{"formula": "ZnSe", "sg": "P42/mnm", "experimental value": "ZnSe (F-43m): volume = 22.55 Å³/atom (diffraction)", "xc": "SevenNet-0 (machine-learned potential)", "volume [Å³ per atom]": 25}
{"formula": "Ce3GaN", "sg": "Pm-3m", "xc": "MACE-MPA-0 (machine-learned potential)", "volume [Å³ per atom]": 23}
{"formula": "CrNi5", "sg": "Cmmm", "xc": "MACE-MPA-0 (machine-learned potential)", "volume [Å³ per atom]": 11}
{"formula": "GaIn4N5", "sg": "I-4m2", "xc": "HSE06", "volume [Å³ per atom]": 15}